Calculated properties

Crystal & Symmetry & System & Functional & Remark & Result & observed \\
\hline
trigonal Co$_{6}$NiTa$_{2}$Si$_{2}$ & P3m1 & - & SevenNet-l3i5 (machine-learned potential) & - & modulus of rigidity (Hill average) 42.56 GPa; Hill-averaged Young's modulus 119.8 GPa; elastic constant C$_{11}$ 307.8 GPa; elastic constant C$_{12}$ 231.8 GPa; elastic constant C$_{13}$ 133.9 GPa; elastic constant C$_{33}$ 336.9 GPa & - \\
metacinnabar (HgS) & - & ε$_{biax}$ = +0.75% in the (001) plane & MS1 & - & average volume per atom 26 Å^3/atom & unstrained HgS (F-43m): volume 25.05 Å³/atom (diffraction) \\
monoclinic C$_{2}$H$_{4}$O$_{2}$SSe & Pc & external pressure of 4.5 GPa & LDA & - & harmonic mean of the directional hole effective masses 1.153 m0 & - \\
trigonal Ti$_{3}$SbO$_{2}$ & P$\bar{3}$m1 & external pressure of 9 GPa & LDA+U & - & calculated energy gap 0.0 eV & - \\
SnTe & F-43m & - & PBEsol & - & average volume per atom 44 Å^3/atom & SnTe (Fm-3m): volume 31.45 Å³/atom (diffraction) \\
triclinic C$_{14}$N$_{2}$H$_{6}$SeS & P1 & external pressure of 3 GPa & optB88-vdW & - & calculated energy gap 1.5 eV & - \\
rhombohedral TaTiNbW$_{4}$Cr & R$\bar{3}$m & R$\bar{3}$m site ordering, fraction of unlike pairs = 100% & HSE12s & - & calculated energy gap 0.0 eV & - \\
monoclinic Sn$_{2}$Zr$_{2}$Se$_{7}$Te & Pm & - & vdW-DF & doubtful: it includes the strain energy of another functional's geometry & E$_{f}$ -0.8 eV atom⁻¹ & - \\